Simulation summary

(110) CoCuAl2 surface (space group P4/mmm), 10.2 Å thick; vdW-DF-cx; computed energy gap: 0.00 eV
TiSnS2TeSe, sheet; HSEsol; computed energy gap: 0.00 eV
(110) rutile SnO2 surface (space group P4_2/mnm), 10.2 Å thick; HSE06@PBE; computed energy gap: 2.11 eV [experiment: bulk SnO2 (P42/mnm): band gap = 3.6 eV (bulk)]
(100) cristobalite-type GeO2 surface (space group P4_12_12), 7.4 Å thick; HSE06@PBE; computed energy gap: 4.58 eV [experiment: bulk GeO2 (rutile, P42/mnm): band gap = 4.68 eV (10 K, optical absorption)]
(110) anatase-type ZrO2 surface, 7.0 Å thick; HSE06@PBE; computed energy gap: 5.29 eV [experiment: ZrO2 (phase not stated): band gap = 5.8 eV (gate oxide)]
Tl9SbAs2S9 (space group P3m1); HSE06@PBE; computed energy gap: 1.95 eV
(001) monoclinic Ag2CO3 surface, 9.8 Å thick; r2SCAN+D3(BJ); computed energy gap: 1.34 eV [experiment: bulk Ag2CO3 (monoclinic, P21/m): band gap = 2.5 eV]
c-BN; r2SCAN; computed energy gap: 4.97 eV [experiment: band gap = 6.4 eV (cubic)]